MnV₄O₅ (P1̄) by hybrid DFT (HSE06) → band gap by HSE06 2.81 eV
Co₃Fe₆Ga₃O₁₆ (Pm) by hybrid DFT (HSE06) → band gap by HSE06 0.71 eV
V2O3F (Imma) by hybrid DFT (HSE06) → band gap by HSE06 1.85 eV
Cs2CrO3 (C2/c) by hybrid DFT (HSE06) → band gap by HSE06 3.23 eV
manganese(III) fluoride (R3̄) by hybrid DFT (HSE06) → band gap by HSE06 1.07 eV
nickel gallium sulfide (P3̄m1) by hybrid DFT (HSE06) → band gap by HSE06 2.13 eV [experiment: optical gap 1.5 eV (trigonal layered, single crystal, reflectance with Kramers-Kronig analysis)]
La2NiCoO6 (R-3) by hybrid DFT (HSE06) → band gap by HSE06 1.26 eV
Ga₃CrTe₅ (P3m1) by hybrid DFT (HSE06) → band gap by HSE06 0.44 eV